Calculated properties

MgBr2 (magnesium bromide) [#164]; r2SCAN+U; formation energy from the elements -1.72 eV atom⁻¹; vs lab value: formation enthalpy -1.811 eV/atom (powder, 298 K, solution calorimetry)